GaAlNP (space group R3m), at 5 GPa
functional: DFT (PBE)
volume per atom: 15.2 Å³ per atom

In6PAs4Sb (space group Pm), +2% biaxial strain in the (001) plane
functional: r2SCAN meta-GGA
volume per atom: 29.9 Å³ per atom

AlAgSTe (space group No. 25)
functional: r2SCAN meta-GGA
volume per atom: 25.5 Å³ per atom

MgPtAgGa (space group No. 216)
functional: optB88-vdW
volume per atom: 16.9 Å³ per atom

Ga2PAs (space group No. 216)
functional: GFN1-xTB (tight binding)
volume per atom: 23.2 Å³ per atom

RhCuAl2 (space group No. 123)
functional: DFT (PBE)
volume per atom: 13.5 Å³ per atom

CsCl-type ScRu, -3.6% uniaxial strain along [001]
functional: DFT (PBE)
volume per atom: 16.2 Å³ per atom
experimental value: unstrained ScRu (Pm-3m): volume = 16.43 Å³/atom (diffraction)

MgSiN2 (space group R3m), +3% biaxial strain in the (0001) plane
functional: rSCAN
volume per atom: 11.3 Å³ per atom